First-principles data

1. Ti3WAl2C2 (P3m1): DFT (PBEsol) (remark: without LO-TO splitting) top zone-centre optical mode 700 cm-1
2. MoZrN2 (P4/nmm): SevenNet-0 (machine-learned potential) (remark: without LO-TO splitting) top zone-centre optical mode 479 cm-1
3. epsilon-titanium dihydride, under an applied pressure of 3 GPa: DFT (PBEsol) (remark: without LO-TO splitting) top zone-centre optical mode 1401 cm-1
4. delafossite CuRhO2: DFT (PBE) (remark: without LO-TO splitting) top zone-centre optical mode 654 cm-1
5. galena (lead sulphide) (Fm-3m): DFT (PBEsol) (remark: without LO-TO splitting) top zone-centre optical mode 69 cm-1 [experiment: highest zone-centre phonon = 65.04 cm⁻¹ (300 K, zone-centre TO phonon)]
6. Ba2NCl (R-3m): vdW-DF2 (remark: without LO-TO splitting) top zone-centre optical mode 349 cm-1
7. cubic lanthanum dihydride, biaxially strained by -0.5% in the (001) plane: DFT (PBE) (remark: without LO-TO splitting) top zone-centre optical mode 942 cm-1
8. O3-NaRhO2 (R-3m), biaxially strained by -1.5% in the (0001) plane: DFT (PBEsol) (remark: without LO-TO splitting) top zone-centre optical mode 528 cm-1
9. Zr3MoAl2N2 (P3m1): MACE-MPA-0 (machine-learned potential) (remark: without LO-TO splitting) top zone-centre optical mode 447 cm-1
10. hcp ruthenium metal, under an applied pressure of 6 GPa: DFT (PBEsol) (remark: without LO-TO splitting) top zone-centre optical mode 279 cm-1
11. TiCoAg2 (P4mm): PET-OMat-S (machine-learned potential) (remark: without LO-TO splitting) top zone-centre optical mode 255 cm-1
12. Cu2O (Pn-3m), +1% uniaxial strain along [001]: rigid-ion Morse (force field) (remark: without LO-TO splitting) top zone-centre optical mode 713 cm-1 [experiment: unstrained Cu2O (cuprite, Pn-3m): highest zone-centre phonon = 605 cm⁻¹ (single crystal, infrared reflectance with Kramers-Kronig transformation)]
13. ZrHfC (R3m): SevenNet-l3i5 (machine-learned potential) (remark: without LO-TO splitting) top zone-centre optical mode 531 cm-1
14. RhCuAg2 (P4/mmm): DFT (PBEsol) (remark: without LO-TO splitting) top zone-centre optical mode 217 cm-1
15. Ti4CN2 (I4/mmm): DFT (PBEsol) (remark: without LO-TO splitting) top zone-centre optical mode 728 cm-1
16. AgCuAl (P3m1): DFT (PBEsol) (remark: without LO-TO splitting) top zone-centre optical mode 297 cm-1
17. Zr2Ag (I4/mmm), (001) biaxial strain, ε∥ = +1.5%, ε⊥ = 0: DFT (PBEsol) (remark: without LO-TO splitting) top zone-centre optical mode 196 cm-1
18. hcp Ag (P63/mmc), +1% biaxial strain in the (0001) plane, other dimensions held: GFN1-xTB (tight binding) (remark: without LO-TO splitting) top zone-centre optical mode 156 cm-1
19. LiYTe2 (R-3m): DFT (PBEsol) (remark: without LO-TO splitting) top zone-centre optical mode 224 cm-1
20. NbMoAlC (P-6m2): r2SCAN meta-GGA (remark: without LO-TO splitting) top zone-centre optical mode 634 cm-1
21. rock-salt silver(I) bromide (Fm-3m): DFT (PBEsol) (remark: without LO-TO splitting) top zone-centre optical mode 87 cm-1 [experiment: highest zone-centre phonon = 79 cm⁻¹ (290 K, far-infrared reflection)]
22. ruarsite (RuAsS): PET-OMAD-S (machine-learned potential) (remark: without LO-TO splitting) top zone-centre optical mode 449 cm-1
23. ruthenium monoaluminide (P-6m2): PET-MAD-S 1.6 (machine-learned potential) (remark: without LO-TO splitting) top zone-centre optical mode 359 cm-1
24. ZrSb (Fm-3m): PET-OMAD-S (machine-learned potential) (remark: without LO-TO splitting) top zone-centre optical mode 210 cm-1
25. CdBeSSe (P3m1): DFT (PBEsol) (remark: without LO-TO splitting) top zone-centre optical mode 514 cm-1
26. AgSn3 (P-6m2): DFT (PBEsol) (remark: without LO-TO splitting) top zone-centre optical mode 129 cm-1
27. InGaAlP3 (Imm2): PET-OMAD-S (machine-learned potential) (remark: without LO-TO splitting) top zone-centre optical mode 422 cm-1
28. cubic zinc(II) sulfide, biaxially strained by +2% in the (001) plane: DFT (PBEsol) (remark: without LO-TO splitting) top zone-centre optical mode 274 cm-1 [experiment: unstrained ZnS (F-43m): highest zone-centre phonon = 277 cm⁻¹ (Raman scattering at room temperature)]
29. lithia (Fm-3m): WC (remark: without LO-TO splitting) top zone-centre optical mode 538 cm-1 [experiment: highest zone-centre phonon = 520 cm⁻¹ (antifluorite, powder, Raman spectroscopy)]
30. ordered Hf0.5Ti0.5O2 (I4_1/amd): DFT (PBEsol) (remark: without LO-TO splitting) top zone-centre optical mode 915 cm-1
31. gamma-titanium monoaluminide (P4/mmm), under an applied pressure of 4 GPa: DFT (PBEsol) (remark: without LO-TO splitting) top zone-centre optical mode 328 cm-1
32. zircon-type lutetium orthophosphate (I4_1/amd), under an applied pressure of 6 GPa: DFT (PBEsol) (remark: without LO-TO splitting) top zone-centre optical mode 1074 cm-1 [experiment: LuPO4 (I41/amd) at ambient pressure: highest zone-centre phonon = 1067 cm⁻¹ (295 K, micro-Raman)]